Computed values

Calculations on Ca9Ge [Cmcm, no. 63] with PBE yield a heat of formation of -0.14 eV per atom.
Calculations on VReBr3Cl3 [P3, no. 143] with r2SCAN+U yield a theoretical density of 4.40 g/cm³ and a formation energy ΔE_cp relative to the most competing phases of 42 meV/atom.
With r²SCAN, we obtain for Ca3Ag2Si4 [Pbam, no. 55] a heat of formation of -0.47 eV per atom.
With r²SCAN, we obtain for Ba2(CO3)(TeO3) [Pm, no. 6] a heat of formation of -2.25 eV per atom.
Calculations on LiFeF4 [P-421m, no. 113] with r2SCAN+U yield a calculated E_g of 3.88 eV.
Calculations on YAgSn [P63mc, no. 186] with PBE yield a net magnetization of 0.00 Bohr magnetons per atom.
With r2SCAN+rVV10, we obtain for Ho3AsS6 [R3, no. 146] a theoretical density of 5.38 g/cm³ and a formation energy ΔE_cp relative to the most competing phases of 96 meV/atom.
Calculations on Cr3CNCl2 [R3m] with r2SCAN+rVV10 (remark: the magnetic order is undecided) yield a net magnetization of 0.43 Bohr magnetons per atom.
Calculations on NbFe4P2 [P42/mnm, no. 136] with r²SCAN yield a highest magnetic moment on any atom of 2.26 Bohr magnetons, a saturation magnetization of 1.21 T, a magnitude of the spin polarisation of the Fermi-level density of states of 39 % and a ferromagnetic stabilization energy relative to the lowest competing magnetic order of 65 meV per magnetic atom.
Calculations on CsLi2Sb [Fm-3m] with HSE06 yield a calculated E_g of 1.23 eV.
Calculations on KLiBeF4 [P31c, no. 159] with r²SCAN yield an optical dielectric constant calculated with r2SCAN of 1.79.
With r2SCAN+rVV10, we obtain for Li5PO [Pnma, no. 62] a calculated E_g of 2.30 eV.
Calculations on Ba4(Se2)(SeH)2F4 [I4/mmm, no. 139] with r2SCAN+rVV10 yield a mean atomic volume of 22.8 A^3/atom.
With r2SCAN, from the elastic constants, we obtain for wurtzite-derived BeCN2 a polycrystalline longitudinal sound velocity of 14.93 km/s, a v_t (polycrystal) of 9.66 km/s and an elastic Debye temperature of 1720 K.
Calculations on Fe2B2O5 [P-1, no. 2] with PBE yield a theoretical density of 3.97 g/cm³, a formation energy ΔE_cp relative to the most competing phases of 111 meV/atom and an E_coh per atom of 5.91 eV per atom.
With r²SCAN, we obtain for MnTe [F-43m, no. 216] a net magnetization of 0.00 Bohr magnetons per atom.
Calculations on BaPt [P63/mmc] with HSE06 yield a calculated E_g of 0.00 eV.
With PBE, we obtain for BaP2O6 [P-31m, no. 162] a heat of formation of -2.26 eV per atom.
With r²SCAN, we obtain for Ce3Ta2N6 [I4/mmm, no. 139] a theoretical density of 8.99 g/cm³, a formation energy ΔE_cp relative to the most competing phases of -41 meV/atom, an E_coh per atom of 6.76 eV per atom and an electronic density of states at the Fermi level N(E_F) of 0.57 per eV per atom.
With PBE, we obtain for TiV2B6 [R-3m, no. 166] a heat of formation of -0.84 eV per atom.
Calculations on TlRa2PaO6 [R-3, no. 148] with r²SCAN yield a calculated E_g of 3.03 eV.
Calculations on ZrRuTe [F-43m, no. 216] with PBE yield a theoretical density of 8.43 g/cm³ and an E_coh per atom of 5.82 eV per atom.
Calculations on CuMnGaS3 [Cm, no. 8] with r²SCAN yield a calculated smallest direct band-gap energy E_g,dir of 1.24 eV.
With r²SCAN, we obtain for beta-Cu2HgI4 a mean atomic volume of 33.4 A^3/atom. In experiments on it, the volume is 32.45 Å³/atom (diffraction).
With a search for other structures (r2SCAN+rVV10, from learned potentials' guesses), we obtain for NaB3O5 [C2/c, no. 15] an energy above this phase of the most stable alternative polymorph from a structure search of 18 meV/atom.
Calculations on PbThF6 [P-6, no. 174] with r2SCAN+rVV10 yield a mean atomic volume of 16.5 A^3/atom.
With PBE, we obtain for BaLu2S2I4 [C2/m, no. 12] a mean atomic volume of 38.6 A^3/atom.
With r2SCAN+rVV10, we obtain for La2CuInSe5 [Cmc21] a theoretical density of 6.52 g/cm³, a formation energy ΔE_cp relative to the most competing phases of 42 meV/atom and an E_coh per atom of 4.72 eV per atom.
Calculations on RbFeO2 [P6322] with r2SCAN+U yield a calculated E_g of 3.64 eV.
Calculations on KIrO3 [Fd-3m, no. 227] with PBE yield a mean atomic volume of 14.1 A^3/atom.
With r2SCAN+U, we obtain for Ba2FeO3Br [P4/nmm, no. 129] a heat of formation of -2.50 eV per atom.
Calculations on UO2Cl [Cmcm, no. 63] with r2SCAN+rVV10 yield a highest magnetic moment on any atom of 0.86 Bohr magnetons, a saturation magnetization of 0.00 T and a ferromagnetic stabilization energy relative to the lowest competing magnetic order of -11 meV per magnetic atom.